PtNiSi2 (Pmc21) by SevenNet-l3i5 (machine-learned potential) => cell volume per atom 13.7 Å^3/atom
orthorhombic MgSiN2 (Pna21) by CHGNet 0.3.0+D3(BJ) (machine-learned potential) => cell volume per atom 10.6 Å^3/atom
Ba4O12Sn2TiZr (I4/mmm) by GGA-PBEsol => cell volume per atom 13.8 Å^3/atom
S4Sc2Zn thiospinel by MACE-MPA-0 (machine-learned potential) => cell volume per atom 21.0 Å^3/atom
Co3Ge2SiTi3 (P-6) by GGA-PBE => cell volume per atom 13.5 Å^3/atom
HfMn2 (P63/mmc) by GGA-PBEsol => cell volume per atom 13.5 Å^3/atom; vs experimental value: volume 14.79 Å³/atom (diffraction)
PdTaNbS6 (Cm) by PBE+D3(BJ) => cell volume per atom 18.6 Å^3/atom
Fe9GdTh2 (R3m) by GGA-PBEsol => cell volume per atom 14.8 Å^3/atom
Ge5Si3Sn2 (Cm) by GGA-PBE => cell volume per atom 24.8 Å^3/atom
AlAs6Ga3In2 (C2) by GGA-PBEsol => cell volume per atom 24.4 Å^3/atom
BrInSb2Se4 (C2/m) by PBE+D3(BJ) => cell volume per atom 27.0 Å^3/atom; vs experimental value: volume 27.35 Å³/atom (293 K, diffraction)
S5Se3Sn2Ti2 (Pm) by r2SCAN+D3(BJ) => cell volume per atom 22.5 Å^3/atom
HfN2Nb (P-6m2) by r²SCAN => cell volume per atom 11.1 Å^3/atom
Al2Ga2NP3 (I-42m) by PET-OMat-S (machine-learned potential) => cell volume per atom 17.9 Å^3/atom
Ba3O9SrTa2 (P-3m1) by MACE-MPA-0+D3(BJ) (machine-learned potential) => cell volume per atom 15.7 Å^3/atom; vs experimental value: Ba3O9SrTa2 (P63/mmc): volume 16.34 Å³/atom (diffraction)
MnP-type IrSi by GGA-PBEsol => cell volume per atom 14.0 Å^3/atom; vs experimental value: volume 13.99 Å³/atom (diffraction)
CSi3 (R3m) by PET-OMAD-S (machine-learned potential) => cell volume per atom 14.5 Å^3/atom
RhGe (Pnma) by PET-MAD-S 1.6 (machine-learned potential) => cell volume per atom 15.3 Å^3/atom; vs experimental value: volume 15.01 Å³/atom (diffraction)
C5Ta4Zr (Immm) by GGA-PBE => cell volume per atom 11.5 Å^3/atom
zinc-blende BiIn by GGA-PBEsol => cell volume per atom 37.6 Å^3/atom; vs experimental value: BiIn (P4/nmm): volume 29.88 Å³/atom (diffraction)
MgO3Zn2 (P3m1) by r2SCAN+D3(BJ) => cell volume per atom 11.7 Å^3/atom
Ga2Te5 (I4/m) by GGA-PBEsol => cell volume per atom 30.1 Å^3/atom
Fe5O8Zn (F-43m) by GGA-PBEsol (remark: not the ground state) => cell volume per atom 9.4 Å^3/atom
BiFe4Sb3V4 (P-43m) by SevenNet-0 (machine-learned potential) => cell volume per atom 16.7 Å^3/atom
MoO6W (P-1) by GGA-PBEsol => cell volume per atom 13.4 Å^3/atom
B2NAs (P3m1) by GFN1-xTB (tight binding) => cell volume per atom 9.8 Å^3/atom
beta′-AgZn (Pm-3m) by r²SCAN => cell volume per atom 15.5 Å^3/atom; vs experimental value: volume 15.72 Å³/atom (diffraction)
Cs2PdBr4 (P4/mmm) by GGA-PBE => cell volume per atom 44.8 Å^3/atom
AsBa4BiO12Sb2 (I4/mmm) by MACE-MPA-0 (machine-learned potential) => cell volume per atom 15.5 Å^3/atom
AlGaP2 (P-4m2) by AM05 => cell volume per atom 20.6 Å^3/atom
tetragonal LaOCl (P4/nmm) by SevenNet-l3i5+D3(BJ) (machine-learned potential) => cell volume per atom 19.2 Å^3/atom; vs experimental value: volume 19.47 Å³/atom (293 K, diffraction)
AlMg (Pmma) by LDA => cell volume per atom 18.3 Å^3/atom